In3Ag5S4 in Cm / DFT-PBEsol / average volume per atom: 25 Å^3/atom
trigonal Ni₃PdSi₂ in P-3m1, No. 164, at p = 6 GPa / DFT-PBE / average volume per atom: 12 Å^3/atom
YLuAl2O6 in P-3m1, -1% biaxial strain in the (0001) plane / MACE-MPA-0 (machine-learned potential) / average volume per atom: 12 Å^3/atom
tetragonal Fe₂GeO₄ in I4₁/amd, No. 141 / PBE+U / average volume per atom: 11 Å^3/atom; vs experiment: Fe2GeO4 (Fd-3m): volume 10.63 Å³/atom (diffraction)